DFT results

Formula  Symmetry  Case  measured  Theory  Remark  Result
RhSn2  I4/mcm, #140  on the lattice of CoSn2  -  HSE06 hybrid DFT  -  density of states within about 0.2 eV of the Fermi level 0.253 states/eV per atom
YIr2Zn  R3m, #160  -  -  PET-OMat-S (machine-learned potential)  -  elastic constant C44 35.28 GPa; Poisson's ratio (Hill average) 0.337; longitudinal speed of sound in a polycrystal 3.910 km/s; transverse speed of sound in a polycrystal 1.939 km/s; elastic Debye temperature 242.1 K
LaPtTe  P-6m2  -  -  HSE06 hybrid DFT  -  density of states within about 0.2 eV of the Fermi level 0.600 states/eV per atom; mean Fermi velocity 4.382 10⁵ m/s; shear modulus (Hill average) 45.00 GPa; Young's modulus (Hill average) 116.5 GPa; elastic constant C11 186.7 GPa; elastic constant C12 98.91 GPa
RuCuGa2  P4/mmm, #123  on the lattice of RuIrGa2  -  HSEsol+SOC  -  calculated band gap 0.00 eV
CaZn4Si3  P4/mmm  -  -  HSE06 hybrid DFT  -  density of states within about 0.2 eV of the Fermi level 0.135 states/eV per atom
TaIr2Ga  I4/mmm, #139  -  -  PET-OMat-S (machine-learned potential)  without LO-TO splitting  highest zone-center phonon frequency 194 cm-1
wurtzite BeO  P63mc  -  volume = 6.90 Å³/atom (diffraction)  DFT (PBEsol)  -  volume 6.9 Å³/atom
AgBO2  C2/m, #12  -  -  HSE06 hybrid DFT  -  calculated band gap 3.30 eV